Simulation summary

* Pt<sub>12</sub>Ni<sub>3</sub>Cr (P4/mmm, tetragonal): r2SCAN Cr 3d PDOS at E<sub>F</sub> (states/eV/Cr atom) 1.30, Ni 3d PDOS at E<sub>F</sub> (states/eV/Ni atom) 1.81, Pt 5d PDOS at E<sub>F</sub> (states/eV/Pt atom) 1.07
* ZrBi<sub>2</sub>Rb<sub>3</sub>Te<sub>6</sub> (C2/m, monoclinic): r2SCAN+rVV10 mean Zr spin moment together with the spin it induces in its surroundings 1 μ_B
* Nb<sub>2</sub>TaAs (I-4, tetragonal): r2SCAN maximum ρλ over the transport axes 39.3 ×10⁻¹⁶ Ω m²
* Au<sub>2</sub>MnF<sub>8</sub> (P2<sub>1</sub>/c, monoclinic): r2SCAN+U Au–F nearest-neighbor distance 1.91 angstrom, Mn–F nearest-neighbor distance 2.08 angstrom
* C<sub>14</sub>H<sub>10</sub>O<sub>5</sub> (P-1, triclinic): r2SCAN+rVV10 electron effective mass m* along a direction tilted 7° from the reciprocal axis a* 1.7 mₑ, m<sub>e</sub>* at 8° from b 11 mₑ, electron effective mass at 8° from c* 39 mₑ
* Sn<sub>2</sub>In (I4/mmm, tetragonal), Mössbauer signal from 119Sn nuclei: r2SCAN δ<sub>IS</sub> (Sn, rel. to CaSnO<sub>3</sub> or SnO<sub>2</sub>) 2.93 mm/s, quadrupolar splitting for Sn 0.16 mm/s, electric field gradient V<sub>zz</sub> at Sn -1.92 ×10²¹ V/m², asymmetry parameter of the electric field gradient at Sn 0.00
* Ga<sub>2</sub>Ni<sub>5</sub>Ge (I4/mmm, tetragonal): r2SCAN real permittivity ε′ at 633 nm -9.7, imaginary part of the dielectric constant at a wavelength of 633 nm 17
* Sn<sub>2</sub>MgCs<sub>3</sub>Cl<sub>9</sub> (P-3m1, trigonal): HSE06 theoretical E<sub>g</sub>^dir 3.14 eV, theoretical E<sub>g</sub> (with SOC) 3.04 eV, theoretical lowest direct energy gap with spin–orbit effects 3.05 eV
* C<sub>8</sub>H<sub>24</sub>AlGe<sub>2</sub>P (P-1, triclinic): r2SCAN+rVV10 theoretical bandgap 4.2 eV
* CsRhNpS3 (P21/m): r2SCAN+rVV10 Rh–S nearest-neighbor distance 2.33 angstrom, Np–S nearest-neighbor distance 2.68 angstrom, Cs–S nearest-neighbor distance 3.51 angstrom
* GaPr<sub>2</sub> (Pnma, orthorhombic): r2SCAN L* 80, CIE a* -1, yellowness (b*) 0.00, chroma C* 1
* hcp Hf: r2SCAN atomic volume 22 Å3/atom; vs observed: volume = 22.38 Å³/atom (diffraction)